compound	symmetry	system	functional	remark	result	observed
CoRh	Imma	-	SevenNet-l3i5 (machine-learned potential)	-	Voigt–Reuss–Hill shear modulus 86.12 GPa; Young's modulus (Voigt–Reuss–Hill average) 223.2 GPa; largest normal-mode wavenumber at the simulation cell's Brillouin-zone center 288.6 cm^-1; E − E(R3̄m ordering) -8.606 meV per atom; νH 0.296; longitudinal sound velocity vl (polycrystalline) 5.258 km s⁻¹	-
Fe3Co2Ni7	P-4m2	-	RPBE	-	average DOS within approximately ±0.4 eV of the Fermi level 0.730 states/eV per atom; degree of spin polarisation around EF -53.97 %; highest spin moment of any atom 2.856 μ_B	-
LiMnO₂ (lithium manganese(III) oxide)	P2/c	at 4 GPa	PBE0	-	calculated bandgap 4.04 eV	-
Mn₄MgS₆	R3̄	-	WC	-	total magnetic moment per atom 0.04 Bohr magnetons per atom	-
Hf2PtNiGe2	P-4m2	-	DFT-PBEsol	-	V/N 17.6 A^3/atom	-
Sn₃W₂S₅Se₅	P3m1	-	r2SCAN+rVV10	-	calculated bandgap 0.00 eV	-
Bi₂NiSiO₆	R3	-	MACE-MPA-0 (machine-learned potential)	-	compression modulus 121 GPa	-
Co₃Rh	Cmmm	+1.6% biaxial strain in the (010) plane	DFT-PBE	-	total magnetic moment per atom 1.44 Bohr magnetons per atom	-
Ge2Ga2Te5	P-3m1	-	DFT (LDA)	-	average DOS within approximately ±0.2 eV of the Fermi level 0.362 states/eV per atom	-
Ni₂FeO₃	P3̄m1	+1.6% biaxial strain in the (10-10) plane	SevenNet-l3i5 (machine-learned potential)	not the ground state	V/N 10.0 A^3/atom	-
InLi3Se2	Cmme	-	SevenNet-l3i5 (machine-learned potential)	-	lowest q = 0 optical phonon frequency ν_opt (minus sign if imaginary) -63.63 cm^-1	-
MoW₃S₄Te₄	Pm	+1% uniaxial strain along [010]	r2SCAN+D3(BJ)	-	V/N 22.3 A^3/atom	-
NiCoSi₄	R3̄m	-	DFT-PBEsol	-	average DOS within approximately ±0.2 eV of the Fermi level 0.178 states/eV per atom	-
CoMnS₂	R3̄m	-2% uniaxial strain along [0001]	TPSS	-	average DOS within approximately ±0.2 eV of the Fermi level 0.549 states/eV per atom; average vF 4.321 10⁵ m/s; degree of spin polarisation around EF -2.04 %; highest spin moment of any atom 3.910 μ_B	-
Ga₄SeS₃	-	ultrathin sheet, +1.6% uniaxial strain in its plane, at right angles to a shortest lattice vector	DFT-PBEsol	-	energy difference ΔE with respect to the unstrained lattice 1.500 meV per atom; uniaxial stress as force per unit width (positive for tension) 1.179 N/m	-
ZrMoS4	P-6m2	+0.8% uniaxial strain along [0001]	PW91	-	calculated bandgap 0.00 eV	-
Ti₂HfN₂O	I4mm	-3% biaxial strain in the (001) plane	DFT (LDA)	-	V/N 9.6 A^3/atom	-
Rb2GeSe3	C2/m	+3% biaxial strain in the (001) plane	DFT-PBEsol	-	a-axis lattice constant 14.35 Å; lattice parameter b 7.296 Å; c-axis length 10.03 Å; density 3.764 g/cm³; average nearest-neighbor distance 2.701 Å; minimum first-shell distance around Ge 2.309 Å	Rb2GeSe3 (C2/m): a = 13.885, b = 7.133, c = 9.984 Å (X-ray diffraction, on the paper's own axes)
TiS₂ (titanium(IV) sulfide)	P3̄m1	+2.4% biaxial strain in the (0001) plane, other dimensions held	DFT (LDA)	doubtful	average DOS within approximately ±0.2 eV of the Fermi level 0.182 states/eV per atom	-
Cd₂Pt	Fm3̄m	-	MACE-MPA-0 (machine-learned potential)	-	V/N 22.3 A^3/atom	-
ScAlO3	C2/m	-2.25% uniaxial strain along [100]	rigid-ion Morse (force field)	-	V/N 10.8 A^3/atom	unstrained ScAlO3 (Pnma): volume 9.30 Å³/atom (293 K, diffraction)
FeAl (iron monoaluminide)	Pm3̄m	-	DFT-PBEsol	-	average DOS within approximately ±0.2 eV of the Fermi level 1.071 states/eV per atom; average vF 3.213 10⁵ m/s; degree of spin polarisation around EF -72.64 %; highest spin moment of any atom 0.734 μ_B	ordered moment 0 μB (for Fe)
Te₂P₂O₉	Cc	+1.5% uniaxial strain along [100]	DFT-PBEsol	-	a-axis lattice constant 5.458 Å; lattice parameter b 13.57 Å; c-axis length 9.602 Å; density 4.424 g/cm³; average nearest-neighbor distance 1.640 Å; minimum first-shell distance around O 1.552 Å	Te2P2O9 (Cc): a = 5.382, b = 13.699, c = 9.587 Å (single crystal, 298 K, single-crystal X-ray diffraction, on the paper's own axes)
LiFeAs (lithium iron arsenide)	P4/nmm	spins ferromagnetic	DFT-r2SCAN	-	total magnetic moment per atom 0.72 Bohr magnetons per atom	-
high quartz (silicon dioxide)	-	+1.5% uniaxial strain along [1-100]	DFT-PBEsol	-	energy difference ΔE with respect to the unstrained lattice 1.165 meV per atom; σ (uniaxial, tension positive) 1.905 GPa	-
HfZrV2Si4	Pmmm	-	DFT-PBEsol	-	average DOS within approximately ±0.2 eV of the Fermi level 0.572 states/eV per atom	-
Al₂NiRu	P4/mmm	-	DFT-PBE	-	lowest q = 0 optical phonon frequency ν_opt (minus sign if imaginary) 158.5 cm^-1	-
CrVB₇C	Pm	+2.25% biaxial strain in the (001) plane	WC	-	V/N 7.6 A^3/atom	-
In3Al5N8	P3m1	-	DFT-PBEsol	-	a-axis lattice constant 3.260 Å; c-axis length 21.33 Å; density 5.002 g/cm³; average nearest-neighbor distance 1.940 Å; minimum first-shell distance around In 2.077 Å; longest In bond length in the first coordination shell 2.188 Å	-
Cu₃O₂Se	P6̄m2	-	DFT-PBE	-	V/N 14.3 A^3/atom	-
AlInPSb	R3m	+1% uniaxial strain along [11-20]	DFT-PBE	without LO-TO splitting	highest phonon wavenumber at q = 0 (without LO–TO splitting) 397 cm^-1	-
WMoTe₄	-	ultrathin sheet, +1.5% biaxial strain in its plane	DFT-PBE	-	calculated bandgap 1.08 eV	-